{"compound": "Na₂CeTeO₆", "space_group": "R3̄", "method": "r²SCAN shifted to the HSE06 gap", "refractive index n (λ → ∞)": 1.93, "ε_∞": 3.71, "RI at 589 nm": 1.98, "birefringence in the long-wavelength limit": 0.021, "optical birefringence at 589 nm": 0.023, "Abbe coefficient": 21}
{"compound": "LaAu3Al3", "space_group": "Pmmn", "method": "r²SCAN", "energy width ΔE of the hyperbolic window [eV]": 0.00, "mean ε2 over 800–2500 nm (interband only, no Drude term)": 42}
{"compound": "gamma-titanium monohydride", "space_group": "P4₂/mmc", "method": "r²SCAN", "principal EFG component V_zz at the Ti site [×10²¹ V/m²]": 3.40, "Ti quadrupolar asymmetry parameter η_Q": 0.10, "magnitude of e²qQ/h at the Ti site [MHz]": 20.3, "highest ν_NQR(Ti) [MHz]": 4.34, "principal EFG component V_zz at the H site [×10²¹ V/m²]": 0.13, "H quadrupolar asymmetry parameter η_Q": 0.00}
{"compound": "Ir(SH)Se", "space_group": "P3m1", "method": "r²SCAN+rVV10", "conduction-band density-of-states effective mass [m0]": 1.9, "effective density of states in the conduction band at 300 K [cm⁻³]": 6.4e+19, "ΔE to next CB [eV]": 0.73, "effective mass (holes) [m0]": 0.92, "m*_DOS,h [m0]": 4.0, "N_v at 300 K [cm⁻³]": 2e+20}
{"compound": "YFO", "space_group": "R3̄c", "method": "r²SCAN+U", "volume [Å3/atom]": 11.3, "experiment": "YFeO3 (Pnma): volume = 11.19 Å³/atom (diffraction)"}
{"compound": "Pd12Cu6Ga", "space_group": "R-3", "method": "r²SCAN", "shortest Pd–Cu bond length [angstrom]": 2.65, "Pd–Pd nearest-neighbor distance [angstrom]": 2.67, "shortest Pd–Ga bond length [angstrom]": 2.71}
{"compound": "Zr3CN2", "space_group": "P-3m1", "method": "r²SCAN", "(ρλ)_max (worst transport axis) [×10⁻¹⁶ Ω m²]": 9.32}
{"compound": "Ta2V3Fe", "space_group": "R-3m", "method": "r²SCAN", "shear modulus [GPa]": 93.2, "elastic modulus [GPa]": 243, "negative ratio of transverse to axial strain": 0.30, "crystal density [g/cm^3]": 10.9, "hydrostatic bulk modulus [GPa]": 208, "universal anisotropy": 0.05}
{"compound": "YRu₂Ga₂", "space_group": "I4/mmm", "method": "r²SCAN", "(ρλ)_max (worst transport axis) [×10⁻¹⁶ Ω m²]": 67.0, "degree of transport spin polarisation [%]": 9}
{"compound": "Rb₂S₂O₃·H₂O", "space_group": "C2/m", "method": "r²SCAN", "conduction-band density-of-states effective mass [m0]": 0.76, "effective density of states in the conduction band at 300 K [cm⁻³]": 1.7e+19, "ΔE to next CB [eV]": 0.20, "effective mass (holes) [m0]": 5.8, "m*_DOS,h [m0]": 5.6, "N_v at 300 K [cm⁻³]": 3.3e+20}
{"compound": "Ag₂CdSiSeS₃", "space_group": "Cm", "method": "GW (G0W0@r²SCAN)", "computed E_g [eV]": 2.02}
{"compound": "ScNbCoRu", "space_group": "F4̄3m", "method": "r²SCAN", "intensity reflection coefficient at 450 nm [%]": 56, "intensity reflection coefficient at 550 nm [%]": 55, "intensity reflection coefficient at 633 nm [%]": 52, "intensity reflection coefficient at 650 nm [%]": 52}
{"compound": "orthorhombic aluminium tungstate", "method": "r²SCAN", "slope of E_g versus pressure [meV/GPa]": 30.3, "computed band-gap deformation potential dE_g/d ln V [eV]": -1.60, "hydrostatic bulk modulus [GPa]": 52.8}
{"compound": "ScRh₃B₄", "space_group": "P6₃/m", "method": "r²SCAN", "principal EFG component V_zz at the Sc site [×10²¹ V/m²]": -0.44, "Sc quadrupolar asymmetry parameter η_Q": 0.00, "magnitude of e²qQ/h at the Sc site [MHz]": 2.36, "highest ν_NQR(Sc) [MHz]": 0.505, "principal EFG component V_zz at the Rh site [×10²¹ V/m²]": 4.97, "Rh quadrupolar asymmetry parameter η_Q": 0.51}
{"compound": "Ti4NiIr", "space_group": "P4/mmm", "method": "r²SCAN", "bulk modulus K [GPa]": 171}
{"compound": "ZnNiCr₄Se₈", "space_group": "F4̄3m", "method": "HSE", "computed E_g [eV]": 0.74}
{"compound": "KPdF₆", "space_group": "R3̄m", "method": "r²SCAN", "mean Bader charge on potassium atoms [e]": 0.93, "mean Bader charge on palladium atoms [e]": 2.07, "mean Bader charge on fluorine atoms [e]": -0.50}
{"compound": "CsHoCoSe₃", "space_group": "Cmcm", "method": "r²SCAN+rVV10", "avg. Bader vol. (Cs) [Å³]": 37.1, "avg. Bader vol. (Ho) [Å³]": 15.6, "avg. Bader vol. (Co) [Å³]": 13.9, "avg. Bader vol. (Se) [Å³]": 35.6}
{"compound": "MoNi₄Rh", "space_group": "F4̄3m", "method": "r²SCAN", "ε″ (interband, 3 eV)": 19, "ε″ (interband, 5 eV)": 5.8}
{"compound": "Nd₃ReO₇", "space_group": "Cmcm", "method": "r²SCAN shifted to the HSE06 gap", "remark": "4f levels left out", "computed optical absorption onset relative to E_g [eV]": 0.13, "photon energy hν at the 10 per micron onset of direct absorption [eV]": 2.82, "optical absorption coefficient for vertical transitions at a wavelength of 589 nm [per μm]": 0.63, "η_max of an ideal 0.5 μm thick solar cell (direct transitions only) [%]": 18.2}
{"compound": "AgIrO₄", "space_group": "P1̄", "method": "r²SCAN", "magnitude of m_s(Ir) with SOC [μB]": 0.42}
{"compound": "VMn2As", "space_group": "Fm-3m", "method": "r²SCAN", "m(V) [μB]": -2.29, "m(Mn) [μB]": 3.45}
{"compound": "C₉H₁₀HoNO₉", "space_group": "P1̄", "method": "r²SCAN+rVV10", "remark": "4f levels left out", "energy above the ground-state hull [meV per atom]": 114, "crystal density [g/cm^3]": 2.51}
{"compound": "Y₅SiTe₅", "space_group": "C2/m", "method": "r²SCAN+rVV10", "barycentre of the filled part of the Te 5p band referenced to the Fermi energy [eV]": -3.52}
{"compound": "K2Li2IrO4", "space_group": "C2/m", "method": "HSE", "largest magnitude of the magnetisation integrated over one Ir-centred atomic sphere [μB]": 0.52}
{"compound": "GdFeCoSi2", "space_group": "I-4m2", "method": "r²SCAN", "principal EFG component V_zz at the Co site [×10²¹ V/m²]": -1.94, "Co quadrupolar asymmetry parameter η_Q": 0.00, "magnitude of e²qQ/h at the Co site [MHz]": 19.7, "highest ν_NQR(Co) [MHz]": 4.22, "principal EFG component V_zz at the Si site [×10²¹ V/m²]": 2.88, "Si quadrupolar asymmetry parameter η_Q": 0.31}
{"compound": "NaAu(CN₃S₂)₂·3H₂O", "space_group": "P1̄", "method": "r²SCAN+rVV10", "slope of E_g versus pressure [meV/GPa]": -118, "computed band-gap deformation potential dE_g/d ln V [eV]": 2.03, "hydrostatic bulk modulus [GPa]": 17.3}
{"compound": "ZnSc₂O₄ spinel", "method": "GW (G0W0@r²SCAN)", "computed minimum direct band gap [eV]": 5.58, "Z factor at the valence band edge": 0.77, "QP renormalization factor Z_CBM": 0.82, "bandgap calculated with spin–orbit coupling (SOC) [eV]": 5.57, "computed minimum direct band gap with spin-orbit coupling [eV]": 5.57}
{"compound": "Pt₂ZnAl", "space_group": "I4/mmm", "method": "r²SCAN", "magnitude of e²qQ/h at the Al site [MHz]": 3.35, "highest ν_NQR(Al) [MHz]": 1.01}
{"compound": "DyZrSb", "space_group": "I4/mmm", "method": "r²SCAN+rVV10", "intraband plasma frequency [eV]": 2.72, "root-mean-square Fermi velocity [×10⁵ m/s]": 2.74, "product of electrical resistivity ρ and carrier mean free path λ [×10⁻¹⁶ Ω m²]": 20.7, "minimum plasma frequency [eV]": 2.20, "Drude plasma energy (maximum over directions) [eV]": 2.95, "ρλ product along the best axis [×10⁻¹⁶ Ω m²]": 17.9}
{"compound": "Mg₅In₄Bi", "space_group": "P4/mmm", "method": "r²SCAN", "energy width ΔE of the hyperbolic window [eV]": 0.00, "mean ε2 over 800–2500 nm (interband only, no Drude term)": 35}
{"compound": "Ti₁₂In₃Sn", "space_group": "Pmmm", "method": "r²SCAN", "principal EFG component V_zz at the Sn site [×10²¹ V/m²]": -0.16, "Sn quadrupolar asymmetry parameter η_Q": 0.83}